Computed values

Pb2HgSTe2 (Imm2, #44) / r2SCAN / volume: 30.3 Å³ per atom
wurtzite CdSe (P63mc), at 0.5 GPa / r2SCAN / volume: 28.7 Å³ per atom [experimental value: CdSe (P63mc) at ambient pressure: volume = 28.05 Å³/atom (diffraction)]
TiNbMn2 (P4/mmm, #123) / r²SCAN+rVV10 / volume: 13.6 Å³ per atom
ZrTi5O3 (P31m, #157) / PBEsol / volume: 12.6 Å³ per atom
Zn3Se2Te (P3m1, #156) / r2SCAN / volume: 24.6 Å³ per atom
Ca2CdTeO6 (R3, #146) / r²SCAN+D3(BJ)-ATM / volume: 13.1 Å³ per atom
Ti3In (P4/mmm, #123) / PBEsol / volume: 17.7 Å³ per atom
TiCu3 (P4/mmm, #123) / PBEsol / volume: 12.4 Å³ per atom
zinc-blende HgSe (F-43m), -1% biaxial strain in the (110) plane / BEEF-vdW / volume: 31.6 Å³ per atom [experimental value: unstrained HgSe (F-43m): volume = 28.15 Å³/atom (diffraction)]
Co2RhNi3Cd6 (Immm, #71) / PBEsol / volume: 14.6 Å³ per atom
YAlF6 (Fm-3m, #225) / PET-MAD-S 1.6 (machine-learned potential) / volume: 15.8 Å³ per atom
BaCuGa (P4/nmm) / MACE-MPA-0 (machine-learned potential) / volume: 28.1 Å³ per atom
PtPdCo2Ni2 (Imm2, #44) / PET-OMat-S (machine-learned potential) / volume: 12.5 Å³ per atom
CaTiN2 (I-42d) / r2SCAN / volume: 14.3 Å³ per atom [experimental value: CaTiN2 (Pmmn): volume = 13.41 Å³/atom (293 K, diffraction)]
silver chloride (AgCl) (P63mc, #186) / PBEsol / volume: 25.5 Å³ per atom [experimental value: AgCl (Fm-3m): volume = 21.33 Å³/atom (diffraction)]
HgCd2S2Se (R3m) / r2SCAN / volume: 26.7 Å³ per atom
HfAl2 (P6/mmm) / PET-OMat-S (machine-learned potential) / volume: 17.7 Å³ per atom
PbSn3Te2Se2 (Cmmm, #65) / revTPSS / volume: 30.0 Å³ per atom
C40 vanadium disilicide / SevenNet-l3i5 (machine-learned potential) / volume: 12.8 Å³ per atom [experimental value: volume = 12.82 Å³/atom (diffraction)]
Ga2CO (P-4m2) / SevenNet-l3i5 (machine-learned potential) / volume: 12.5 Å³ per atom
ZnLaSn (P4/nmm, #129) / MACE-MPA-0 (machine-learned potential) / volume: 26.3 Å³ per atom
YRuGe3 (I4mm, #107) / PET-MAD-S 1.6 (machine-learned potential) / volume: 18.9 Å³ per atom
SmCu2Ge2 (I4/mmm, #139) / PBEsol (remark: not the ground state) / volume: 17.0 Å³ per atom
mercuric oxide (HgO) (Pm-3n, #223) / PET-OMAD-S (machine-learned potential) / volume: 21.6 Å³ per atom [experimental value: HgO (Imm2): volume = 16.13 Å³/atom (diffraction)]